First-principles data

## B2 NiAl (Pm-3m, cubic), substitutional Hg impurity at the Al site, 1 in 16
PBE results
lattice constant a: 2.912 Å
mean distance from the doped site to its 8 nearest neighbours: 2.634 Å
change in volume per atom: 1.992 %

## monoclinic InAlO<sub>3</sub> (C2/m, monoclinic)
PBEsol results
lattice constant a: 12.84 Å
lattice constant b: 3.172 Å
lattice constant c: 5.925 Å

## trigonal Te
PBE results
lattice constant a: 4.473 Å
lattice constant c: 5.959 Å
density: 6.155 g/cm³
observed: a = 4.45, c = 5.9 Å (hexagonal), density = 6.25 g/cm³ (hexagonal-rhombohedral)

## rhombohedral InAlCTe (R3m, rhombohedral)
PBEsol results
lattice constant a: 3.858 Å
lattice constant c: 20.48 Å
density: 5.311 g/cm³
mean distance to the nearest neighbour: 2.190 Å
shortest distance between two atoms: 1.930 Å

## NbAl (Cmmm), Zn substituting for Al (site 2 of 2), 16.7% Zn
PBEsol results
lattice constant a: 3.981 Å
lattice constant b: 12.82 Å
lattice constant c: 3.830 Å
mean distance from the doped site to its 12 nearest neighbours: 2.850 Å
change in volume per atom: -0.833 %

## tetragonal Zn<sub>3</sub>STe<sub>2</sub> (I-4m2, tetragonal)
PBE results
lattice constant a: 4.204 Å
lattice constant c: 17.66 Å
density: 5.145 g/cm³
mean distance to the nearest neighbour: 2.536 Å
shortest distance between two atoms: 2.438 Å

## rhombohedral InGa<sub>2</sub>AlSb<sub>4</sub> (R3m, rhombohedral)
r2SCAN results
lattice constant a: 4.419 Å
lattice constant c: 43.39 Å

## Li2AgPb (F-43m)
PBEsol results
lattice constant a: 6.628 Å
density: 7.503 g/cm³
mean distance to the nearest neighbour: 2.870 Å
shortest distance between two atoms: 2.870 Å
observed: a = 6.678 Å (Li2EX series)